Within WC, PtCo2Nb (P4/mmm, No. 123) (on the lattice of NbCo2Ni) is found to have a magnetic moment per atom of 0.12 μ_B/atom. Within PBE, Ni5Fe3 (Pmm2, No. 25) (-1% biaxial strain in the (001) plane) is found to have a magnetic moment per atom of 1.36 μ_B/atom. Within WC, PtFeMn (Fmm2, No. 42) is found to have a magnetic moment per atom of 0.00 μ_B/atom. Experimentally, unstrained Mn2Y2O7 (Fd-3m) has a saturation moment per atom of 0.4818 μB (powder, 5 K, magnetization versus field). pyrochlore Mn2Y2O7 (-0.75% biaxial strain in the (001) plane) was studied in SCAN, where its magnetic moment per atom equals 0.55 μ_B/atom. NiCoRuCu (F-43m, No. 216) was studied in PBEsol, where its magnetic moment per atom equals 0.92 μ_B/atom. Within LDA+U, VWO4 (Cmmm, No. 65) is found to have a magnetic moment per atom of 0.36 μ_B/atom. As measured, PtCo (P4/mmm) has a net moment of 1.2 μB/atom. L10 PtCo (P4/mmm, No. 123) (spins ferromagnetic) was studied in PBE, where its magnetic moment per atom equals 1.10 μ_B/atom. Within PW91, Cu2Mn2AsPb (P4mm, No. 99) is found to have a magnetic moment per atom of 1.33 μ_B/atom.